Simulation summary

| Crystal | Space group | Case | expt. | Functional | Result |
|---|---|---|---|---|---|
| Ge2IrNi2PdSi2 | Pm, No. 6 | +1.5% biaxial strain in the (001) plane | - | PBEsol | a-axis lattice constant 5.407 Å; b-axis length 3.509 Å; lattice constant c 5.897 Å; ρ 9.163 g/cm3; ⟨d_NN⟩ 2.357 Å; distance from silicon to the closest atom in its first coordination shell 2.297 Å |
| MoO6Ta3 | R3, No. 146 | +0.5% uniaxial strain along [0001] | - | PBEsol | a-axis lattice constant 4.816 Å; lattice constant c 16.66 Å; ρ 10.94 g/cm3; ⟨d_NN⟩ 2.090 Å; distance from molybdenum to the closest atom in its first coordination shell 2.115 Å; first-shell Mo bond distance (max.) 2.148 Å |
| Mo | Im-3m, No. 229 | - | a = 3.147 Å (body-centred cubic), density = 10220 kg/m³, or 10.22 g/cm³ (>99% pure) | PBEsol | a-axis lattice constant 3.131 Å; ρ 10.39 g/cm3; ⟨d_NN⟩ 2.711 Å |
| SSe3Sn6Te2 | C2/m, No. 12 | - | - | r2SCAN | a-axis lattice constant 18.85 Å; b-axis length 4.319 Å; lattice constant c 8.641 Å; ρ 6.005 g/cm3; ⟨d_NN⟩ 2.991 Å; angle β between the conventional lattice vectors a and c 103.6 ° |
| gamma-ZrH | P42/mmc | at 12 GPa | ZrH (P42/mmc) at ambient pressure: a = 3.243, c = 4.948 Å (diffraction) | PBE | a-axis lattice constant 3.119 Å; lattice constant c 4.928 Å; ρ 6.390 g/cm3; ⟨d_NN⟩ 1.987 Å; distance from zirconium to the closest atom in its first coordination shell 1.987 Å; first-shell Zr bond distance (max.) 1.987 Å |
| TiPBr | P-6m2 | -0.75% biaxial strain in the (0001) plane | - | rVV10 | a-axis lattice constant 3.657 Å; lattice constant c 12.02 Å; ρ 3.788 g/cm3; ⟨d_NN⟩ 2.532 Å; distance from bromine to the closest atom in its first coordination shell 2.690 Å; first-shell Br bond distance (max.) 2.690 Å |
| Cr2MoNbP4 | Pm, No. 6 | at 6 GPa | - | PBE | a-axis lattice constant 5.460 Å; b-axis length 3.132 Å; lattice constant c 6.641 Å; ρ 6.304 g/cm3; ⟨d_NN⟩ 2.342 Å |
| AgCuO | Cmme, No. 67 | - | - | PBEsol | a-axis lattice constant 5.930 Å; ρ 7.084 g/cm3; ⟨d_NN⟩ 1.907 Å |
| TaNbN2 | P2/m | - | - | LDA | a-axis lattice constant 5.349 Å; b-axis length 3.083 Å; lattice constant c 7.541 Å; ρ 12.09 g/cm3; ⟨d_NN⟩ 2.151 Å; angle β between the conventional lattice vectors a and c 90.03 ° |
| O5Ta2 | I4/mmm, No. 139 | - | O5Ta2 (orthorhombic): density = 8.27 g/cm³ | PBE | a-axis lattice constant 5.283 Å; lattice constant c 9.623 Å; ρ 5.464 g/cm3; ⟨d_NN⟩ 1.919 Å; d_min(Ta–any atom) 1.897 Å |
| CdS2Zn | P3m1, No. 156 | -4.5% biaxial strain in the (0001) plane | - | PBE | a-axis lattice constant 3.826 Å; lattice constant c 20.50 Å; ρ 4.637 g/cm3; ⟨d_NN⟩ 2.391 Å; distance from sulfur to the closest atom in its first coordination shell 2.327 Å; first-shell S bond distance (max.) 2.528 Å |
| CaF2HfO2 | R3m, No. 160 | - | - | LDA | a-axis lattice constant 3.657 Å; lattice constant c 18.04 Å; ρ 6.877 g/cm3; ⟨d_NN⟩ 2.123 Å; distance from oxygen to the closest atom in its first coordination shell 1.948 Å; first-shell O bond distance (max.) 2.663 Å |
| wurtzite AlAs | P63mc, No. 186 | -3% biaxial strain in the (0001) plane | unstrained AlAs (cubic, F-43m): density = 3.76 g/cm³ (300 K) | LDA | a-axis lattice constant 3.862 Å; lattice constant c 6.651 Å; ρ 3.939 g/cm3; ⟨d_NN⟩ 2.399 Å; distance from arsenic to the closest atom in its first coordination shell 2.399 Å; first-shell As bond distance (max.) 2.440 Å |
| N3NbTa5 | Cm, No. 8 | -1% biaxial strain in the (001) plane | - | r2SCAN | a-axis lattice constant 5.234 Å; b-axis length 9.084 Å; lattice constant c 4.983 Å; ρ 14.57 g/cm3; ⟨d_NN⟩ 2.139 Å; distance from nitrogen to the closest atom in its first coordination shell 2.133 Å |
| Hf2Zr2CN2 | R3m | +0.75% biaxial strain in the (0001) plane | - | PBEsol | a-axis lattice constant 3.239 Å; lattice constant c 31.59 Å; ρ 10.06 g/cm3; ⟨d_NN⟩ 2.258 Å; distance from nitrogen to the closest atom in its first coordination shell 2.236 Å; first-shell N bond distance (max.) 2.320 Å |
| Ge5N8Sn | R-3m, No. 166 | +1% uniaxial strain along [1-100] | - | PBE | a-axis lattice constant 6.008 Å; lattice constant c 14.74 Å; ρ 6.463 g/cm3; ⟨d_NN⟩ 1.968 Å; distance from germanium to the closest atom in its first coordination shell 1.915 Å; first-shell Ge bond distance (max.) 2.071 Å |